DFT results

When LaNi3Ag2 (space group Cmmm) (constrained to the LaNi3Cu2 lattice) is calculated with LDA (VWN), the average DOS within approximately ±0.2 eV of the Fermi level is 0.543 states/eV per atom.
When SrCaSn2TeS3 (space group Pm) is calculated with DFT-r2SCAN, the a-axis lattice constant is 7.520 angstrom, the unit cell dimension b is 4.199 angstrom, the lattice parameter c is 7.681 angstrom, the density is 4.246 g/cm³, the nearest-neighbor distance averaged over all atoms is 2.760 angstrom and the β (conventional cell) is 108.3 °.
When Cd4ZnS4Se (space group R3m) is calculated with DFT (LDA), the hole effective mass m_h* harmonically averaged over directions is 0.232 mₑ.
When Cs2TaOCl5 (space group I4mm) is calculated with DFT (LDA), the calculated smallest valence-to-conduction band gap at the same k-point is 2.639 eV.
We ran DFT-PBEsol on AuInSe2 (space group C2) (remark: doubtful) and found that its total (electronic + ionic) dielectric constant is 17.3.
When Sr2TeF2 (space group I4/mmm) is calculated with DFT-r2SCAN, the min. optical phonon freq. at Γ (imag. as negative) is 83.89 1/cm, the isotropic average of the lattice thermal conductivity tensor at 300 K is 4.315 W/m-K, the phonon thermal conductivity perpendicular to the c-axis at 300 K is 4.966 W/m-K and the mean phonon thermal conductivity κ_ph at 300 K, excluding phonon-isotope scattering is 4.376 W/m-K.
We ran DFT-PBEsol on Al2SiS (space group I-42d) and found that its CBM effective mass is 0.33 mₑ.
We ran DFT (LDA) on BaFe2C2 (space group I4/mmm) (+1.5% biaxial strain in the (001) plane) and found that its average volume per atom is 13.5 A^3/atom.
When CsYIn2Cl6 (space group R3) is calculated with DFT (LDA) (remark: doubtful: it relaxed to a cell whose proportions differ from the given one's by over 8%), the average volume per atom is 30.3 A^3/atom.
When PdNiAuIn (space group Pmmm) (-3% biaxial strain in the (001) plane, other dimensions held) is calculated with SevenNet-0 (machine-learned potential) (remark: doubtful: it relaxed to a cell whose proportions differ from the given one's by over 8%), the strain-induced change in total energy is 29.69 meV atom⁻¹ and the mean in-plane stress σ_∥ (positive = tensile) is -10.89 GPa.
When In2GaAlP3Bi (space group Cm) is calculated with DFT (LDA), the calculated bandgap is 0.00 eV.
When ZnCd3SSe2Te (space group Amm2) is calculated with DFT-r2SCAN, the density is 5.373 g/cm³, the nearest-neighbor distance averaged over all atoms is 2.574 angstrom, the a-axis lattice constant is 4.259 angstrom, the unit cell dimension b is 8.609 angstrom, the lattice parameter c is 12.14 angstrom and the average distance from Cd to its 4 nearest neighbors is 2.674 angstrom.
In the lab, unstrained PtAl2 (Fm-3m) shows a volume of 17.20 Å³/atom (diffraction). When fluorite-type PtAl2 (space group Fm-3m) ([001] axis strained uniaxially by -3.6%) is calculated with LAK, the average volume per atom is 17.2 A^3/atom.
We ran optB88-vdW on Y2PdAg (space group P4/mmm) ((110) biaxial strain, ε_∥ = +2%, ε_⊥ = 0) (remark: doubtful) and found that its mean Fermi speed is 4.553 10⁵ m/s and its strain-induced change in total energy is 9.311 meV atom⁻¹.
We ran DFT-HSE06 on PrNiC2 (space group Amm2) and found that its magnetic moment per atom is 0.55 Bohr magnetons per atom.
We ran DFT-PBEsol on Ta4AuC2As (space group P-6m2) and found that its elastic modulus C33 is 382.8 GPa, its elastic modulus C44 is 132.3 GPa, its ν_VRH is 0.289, its polycrystalline longitudinal elastic wave velocity v_l is 5.116 km/s, its transverse acoustic velocity v_T in polycrystalline form is 2.787 km/s and its elastic Debye temperature θ_D is 381.9 K.